Simulation summary

formula  space group  system  expt.  method  volume [Å³ per atom]
NaLiTa2O4  P-3m1  -0.8% biaxial strain in the (0001) plane  -  DFT (PBEsol)  10.0
β-silicon nitride  -  -  volume = 10.39 Å³/atom (200 K, diffraction)  GFN1-xTB (tight binding)  11.3